delafossite AgInO₂ (space group R3̄m), under biaxial strain of -3% in the (112̄0) plane; M06-SX; computed direct band gap 3.220 eV [observed: unstrained AgInO2 (3-layer polytype, R-3m): smallest direct gap 3.0 eV (powder, diffuse reflectance)]
orthorhombic Ni1 O4 V1 (space group Imma), under biaxial strain of +1.2% in the (001) plane; DFT-PBEsol; magnetization M 0.0 Bohr magnetons per atom